crystal & space group & system & method & volume [Å³ per atom] & measured \\
\hline
Bi6MoO12 & R-3 & - & r2SCAN meta-GGA & 15.4 & - \\
Au1 La1 Sc1 & P4/nmm & - & r2SCAN+rVV10 & 26.1 & - \\
Cu2 Sn2 Th1 & P4/nmm & - & r2SCAN meta-GGA & 20.8 & - \\
Cs1 Dy1 Se3 Zn1 & Cmcm & - & r2SCAN meta-GGA & 30.5 & volume = 29.59 Å³/atom (153 K, diffraction) \\
S2 Te1 Zn3 & Cc & - & r2SCAN+rVV10 & 22.0 & - \\
K1 Na3 O5 W1 & C2/m & - & r2SCAN+rVV10 & 14.4 & volume = 15.13 Å³/atom (diffraction) \\
MgZn7O8 & Cm & - & HSE06 hybrid DFT & 11.9 & - \\
BaH2 & Pnma & - & r2SCAN meta-GGA & 18.5 & volume = 18.54 Å³/atom (diffraction) \\
Ca3 Ga2 P4 & C2/c & - & r2SCAN meta-GGA & 22.2 & - \\
KAlTe2 & I4/mcm & - & HSE06 hybrid DFT & 32.9 & - \\
Hf7 N16 Sr8 Ti1 & C2/m & - & r2SCANh & 14.0 & - \\
Ga4 Pb1 Sb2 Te1 & I$\bar{4}$2m & - & HSE06+D3 & 28.6 & - \\
Cu16 Fe8 Ge1 Se32 Si7 & C2 & - & r2SCAN meta-GGA & 21.1 & - \\
Cd2 Hg1 S1 Se2 & Cmc2$_{1}$ & - & r2SCAN+rVV10 & 27.4 & - \\
Au2 Na1 Y1 & Fm$\bar{3}$m & spin-unpolarized & r2SCAN meta-GGA & 21.4 & - \\
Ga1 Si1 Sr2 & Amm2 & - & r2SCAN meta-GGA & 29.4 & - \\
Cu8 Nb4 O32 Pb1 Sr8 Y3 & Immm & - & r2SCAN meta-GGA & 12.4 & - \\
Al3 Ho2 Si2 & C2/m & - & r2SCAN meta-GGA & 18.7 & volume = 18.62 Å³/atom (diffraction) \\
Al32 F1 & P$\bar{4}$3m & spin-unpolarized & r2SCAN meta-GGA & 15.8 & - \\
In2BiTe & I41/amd & - & r2SCAN+rVV10 & 29.8 & - \\
B2 Mg1 Mn1 O5 & P$\bar{1}$ & - & HSE06 hybrid DFT & 10.0 & - \\
C2 Ga1 V3 & P6$_{3}$/mmc & - & r2SCAN meta-GGA & 10.8 & - \\
Co2 Ga3 Sc1 & Cmcm & - & r2SCAN meta-GGA & 14.6 & - \\
barium aluminate & P2$_{1}$ & spin-unpolarized & r2SCAN meta-GGA & 14.9 & BaAl2O4 (P6322): volume = 14.88 Å³/atom (diffraction) \\